Calculated properties

| Compound | Space group | Case | lab value | Theory | Volume [Å³ per atom] |
|---|---|---|---|---|---|
| Fe15RuP64 | C2 | - | - | r2SCAN meta-GGA | 14.2 |
| NbTe2 | P6_3/mmc | - | NbTe2 (C2/m): volume 26.20 Å³/atom (diffraction) | r²SCAN+D4 | 28.3 |
| ZnAs2 | P4_32_12 | - | ZnAs2 (P21/c): volume 23.29 Å³/atom (diffraction) | r2SCAN meta-GGA | 23.3 |
| Ta2Ga | I4/mcm | - | - | r2SCAN meta-GGA | 16.8 |
| Y4Ge3 | I-43d | - | - | revTPSS | 24.2 |
| fcc Sc | - | no spin | Sc (Fm-3m): volume 23.41 Å³/atom (diffraction) | r2SCAN meta-GGA | 25.1 |
| SrInAlSe4 | P4/nbm | - | - | r²SCAN+rVV10 | 28.3 |
| Mg2Si | Pnma | - | Mg2Si (Fm-3m): volume 21.22 Å³/atom (diffraction) | r2SCAN meta-GGA | 19.5 |
| LaAuSb2 | P4/nmm | - | volume 25.66 Å³/atom (diffraction) | r²SCAN+rVV10 | 26.1 |
| Sc2Cu5Ga3 | R-3m | - | - | r2SCAN meta-GGA | 14.7 |
| Hf2Mo2C3 | C2/m | - | - | r2SCAN meta-GGA | 12.7 |
| Hf3ZrO | C2/m | - | - | r2SCAN meta-GGA | 18.5 |
| Lu16Cu15NiO48 | P-1 | - | - | r²SCAN+U | 10.8 |
| Zr5Sb3S | P6_3/mcm | - | - | DFT (PBEsol) | 20.3 |
| Co6C13O12S2 | Cc | - | volume 16.59 Å³/atom (diffraction) | r²SCAN+rVV10 | 15.1 |
| Ba2Ca2P2O | I4/mmm | - | - | r²SCAN+rVV10 | 25.4 |
| FePd2Au | P4/mmm | - | - | OFR2 | 14.7 |
| Zr2CoCuGe2 | Pmc2_1 | - | - | r2SCAN meta-GGA | 15.9 |
| CdAlAsSe | R3m | - | - | r²SCAN+rVV10 | 26.1 |
| Al15RhGe16O48 | P312 | - | - | r2SCAN meta-GGA | 11.7 |
| Lu2O3 | Pnma | - | Lu2O3 (I213): volume 13.94 Å³/atom (diffraction) | r2SCAN meta-GGA | 13.1 |
| Ga7Sn8MoF40 | P-1 | - | - | r2SCAN meta-GGA | 14.1 |
| Ca2Rh3Sb | R-3m | - | - | r2SCAN meta-GGA | 19.0 |
| Hf6CoBi2 | P-62m | - | - | r²SCAN+rVV10 | 21.0 |